DFT results

Formula; Symmetry; Method; Remark; ΔE_f [eV/atom]; expt.
L12 Cu3Al; -; PBEsol; -; -0.19; Cu3Al (phase not stated): formation enthalpy = -16.8 kcal/mol, or -0.182 eV/atom (298 K)
Pb2NbSnO6; Pmm2; vdW-DF-cx; doubtful: it includes the strain energy of another functional's geometry; -1.83; -
HfZrTi2Se8; Pm; PBEsol; -; -1.14; -
zinc-blende CdS; -; revPBE+D3(BJ); doubtful: it includes the strain energy of another functional's geometry; -0.68; formation enthalpy = -147.6 kJ/mol (powder, 298 K, oxide melt drop solution calorimetry)
Mg2ZrTiO6; P4/mmm; PBE; -; -2.50; -
NaIO2H2; Cmcm; LDA; doubtful: it includes the strain energy of another functional's geometry; -0.43; -
HfWO5; Pm; RPBE; -; -2.60; -
Mn6In2CN; P4/mmm; PET-OMat-S (machine-learned potential); -; -0.12; -
Ir5Ni3Ge4; Pmm2; vdW-DF; doubtful: it includes the strain energy of another functional's geometry; 0.11; -
Cs2PbSnIBr5; Pmmm; MACE-MPA-0 (machine-learned potential); -; -1.36; -
GeNb3C3Sn; P3m1; LDA; doubtful: it includes the strain energy of another functional's geometry; 0.27; -
Mn2PI; P3m1; PBEsol; not the ground state; 0.19; -
Ba2BiTaO6; P21/c; LAK; doubtful: it includes the strain energy of another functional's geometry; -2.70; -
NaTaSO2; P4/mmm; LDA; -; -2.30; -
Pr3Ni2Ga2; Pbcm; PBE; -; -0.48; -
HfCoRuSi2; Cmme; SCAN; doubtful: it includes the strain energy of another functional's geometry; -0.72; -
Cu2AlGaO4; P-3m1; LDA; doubtful: it includes the strain energy of another functional's geometry; -1.95; -
MgHg2BeS4; P3m1; PBEsol; -; -0.60; -
CuGe3Se3Te; P4/mmm; PBEsol; -; -0.12; -
HfZrO4; P-4m2; PBEsol; -; -3.59; -
Zr3SiO8; P-4m2; SevenNet-0+D3(BJ) (machine-learned potential); -; -2.96; -
LaTaO4; P-4m2; PBE; doubtful: it includes the strain energy of another functional's geometry; -2.88; -
Ba2ScNbO6; Pmm2; PBE; -; -3.07; -
Ni2AgIn3; Cmmm; PET-OMat-S (machine-learned potential); -; -0.10; -